In the lab, ZrTe (Pnma) shows a volume of 24.20 Å³/atom (293 K, diffraction). MnP-type ZrTe was studied in PBE, where its cell volume per atom equals 24.6 A^3/atom. Within SevenNet-0 (machine-learned potential), a Si-for-Sb substitution in ordered In₀.₅Al₀.₅Sb in I4̄2d (substitution level 1/16) is found to have a substitutional energy of 0.80 eV. Within LDA, a (010) film of SrCaH4 (about 14 Å thick (on the ordered crystal's own axes)) is found to have an E_vac − E_VBM of 4.06 eV. InGaS₃ in R3c was studied in PBEsol, where its lattice parameter a equals 6.362 Å, its cell length c equals 17.03 Å, its ρ equals 4.685 g/cm^3, its mean NN distance equals 2.432 Å and its shortest interatomic distance d_min equals 2.405 Å. Within PET-OMAD-S (machine-learned potential), ZrTaAlC in P3̄m1 is found to have a Hill shear modulus of 93.30 GPa, a VRH Young's modulus of 230.1 GPa, a C11 of 253.5 GPa, a C12 of 76.29 GPa, a C13 of 94.44 GPa and a C33 of 255.8 GPa. The (11-20) surface of Li2ClBr in P3m1 (8.0 Å film) was studied in HSE06, where its conduction band minimum below the vacuum level equals 1.60 eV. Within r2SCAN, ordered Sn₀.₅Ge₀.₅Te in Cm (remark: doubtful: it includes the strain energy of another functional's geometry) is found to have a heat of formation of -0.12 eV per atom. A (010) slab of ordered Hf₀.₅Ti₀.₅Se₂ in Pc (12.9 Å thick) was studied in WC, where its E_vac − E_VBM equals 5.75 eV. A (100) slab of Ga₂AlNAs₂ in I4̄m2 (3.8 Å thick) was studied in PBE, where its γ_surf equals 0.42 J/m^2. Within PBEsol, a (001) slab of FeB-type TiSi (5.0 Å thick) is found to have a DOS near EF (about ±0.2 eV) of 1.230 states/eV per atom. Within PBEsol, KLi₄TaO₅ in P1̄ is found to have a cell volume per atom of 10.8 A^3/atom. A (010) slab of Ta₂O₅ in Cmmm (19.5 Å thick) was studied in BLYP (remark: doubtful: it includes the strain energy of another functional's geometry), where its γ_surf equals 0.42 J/m^2. A neutral Si vacancy in MnP-type PdSi in Pnma (32-atom cell, Si-rich) was studied in r2SCAN, where its energy of formation equals 0.65 eV. In the lab, GdTl3 (Pm-3m) shows a volume of 25.79 Å³/atom (diffraction). GdTl₃ in Pm3̄m was studied in MACE-MPA-0 (machine-learned potential), where its cell volume per atom equals 27.6 A^3/atom. A neutral Se vacancy (next to 3 Mo) in WMoSe4 in P-6m2 (24-atom cell, from the pure elements) was studied in PBE+D3(BJ), where its energy of formation equals 3.17 eV. Within PBEsol, a (112̄0) slab of RuIr in P6̄m2 (9.6 Å thick) (remark: doubtful: it includes the strain energy of another functional's geometry) is found to have a γ_surf of 3.82 J/m^2. The (0001) surface of In2S3 in R-3c (5.9 Å film) was studied in PBEsol, where its γ_surf equals 0.34 J/m^2. Within rev-vdW-DF2, PtSSe in P2₁/m is found to have a DOS near EF (about ±0.4 eV) of 0.189 states/eV per atom. Within PBE, a (110) slab of NaCl-type SrS (12.8 Å thick) is found to have an E_vac − E_VBM of 4.14 eV. A Ni-for-Li substitution in RbLiO in P6₃/mmc (substitution level 1/8) was studied in SCAN, where its net spin magnetisation per cell equals 1 μ_B and its largest local spin magnetic moment μ_spin equals 0.900 μ_B. I substituting for Se (site 2 of 2) in Pd2Te2SeS in P3m1 (1 in 6) was studied in SevenNet-0 (machine-learned potential) (remark: doubtful: it includes the strain energy of another functional's geometry), where its substitutional energy equals 0.28 eV. AuSe in C2/m was studied in PBE, where its DOS near EF (about ±0.2 eV) equals 0.171 states/eV per atom and its ⟨vF⟩ equals 5.172 10⁵ m/s. ordered Cs₀.₂₅Rb₀.₇₅H in Pm3̄m was studied in PBEsol, where its mean high-frequency relative permittivity equals 3.045. Within PBEsol, YScTaNbO8 in P2 is found to have a me* of 2.13 m₀.